Computed values

Task: estimate the DFT-PBEsol result for hafnium mononitride in P63/mmc (ε_biax = +1% in the (0001) plane) (remark: doubtful).
Answer: average electron speed at the Fermi level 4.827 10⁵ m/s

Task: estimate the rSCAN result for CoRu in P63/mmc (remark: doubtful).
Answer: average electron speed at the Fermi level 3.283 10⁵ m/s

Q: What does MS2 give for HfTiN2 in P-6m2 (remark: doubtful)?
A: The average electron speed at the Fermi level is 4.304 10⁵ m/s.

Task: estimate the LAK result for CaCdSn2 in P4/mmm (remark: doubtful).
Answer: average electron speed at the Fermi level 7.497 10⁵ m/s

Q: What does LDA (VWN) give for ZrHfN2 in P-6m2 (remark: doubtful)?
A: The average electron speed at the Fermi level is 4.791 10⁵ m/s.

Task: estimate the PBE+D3(BJ) result for NaAlOSe in Pmm2 (at the lattice parameters of AgAlOSe).
Answer: average electron speed at the Fermi level 6.015 10⁵ m/s

Task: estimate the LDA (VWN) result for aluminium in Im-3m (remark: doubtful).
Answer: average electron speed at the Fermi level 16.27 10⁵ m/s

Task: estimate the DFT-PBE result for ZnGePSb in Pmm2 (on the lattice of ZnSiPSb).
Answer: average electron speed at the Fermi level 3.769 10⁵ m/s

Q: What does DFT-PBEsol give for TiNi3 in Pm-3m (on the lattice of FeNi3)?
A: The average electron speed at the Fermi level is 2.622 10⁵ m/s, the shear modulus (VRH average) is 127.4 GPa, the VRH Young's modulus is 331.6 GPa, the C11 is 399.1 GPa, the C12 is 217.7 GPa and the C44 is 160.0 GPa.

Task: estimate the DFT-r2SCAN result for Pt3Au in Pm-3m (remark: doubtful).
Answer: average electron speed at the Fermi level 3.822 10⁵ m/s

Experimentally, CoFe0.5Al0.5 (Pm-3m) has an ordered moment of 2.68 μB (film, 10 nm, for Fe, 300 K, XMCD sum rules).
Q: What does PW91 give for L21 Co2FeAl?
A: The average electron speed at the Fermi level is 6.279 10⁵ m/s and the max. atomic spin moment ms is 2.724 μ_B.

Task: estimate the DFT-PBE result for lanthanum monotelluride in P63/mmc (remark: doubtful).
Answer: average electron speed at the Fermi level 2.933 10⁵ m/s

Task: estimate the DFT-PBEsol result for body-centered cubic elemental silver.
Answer: average electron speed at the Fermi level 13.67 10⁵ m/s, C11 107.5 GPa, C12 118.2 GPa and C44 66.16 GPa

Task: estimate the DFT-PBEsol result for Se in C2/m.
Answer: average electron speed at the Fermi level 5.999 10⁵ m/s

Task: estimate the PW91 result for AuYTe2 in R3m.
Answer: average electron speed at the Fermi level 2.010 10⁵ m/s

Q: What does DFT (LDA) give for L12 Ni3Fe (remark: doubtful)?
A: The average electron speed at the Fermi level is 2.869 10⁵ m/s.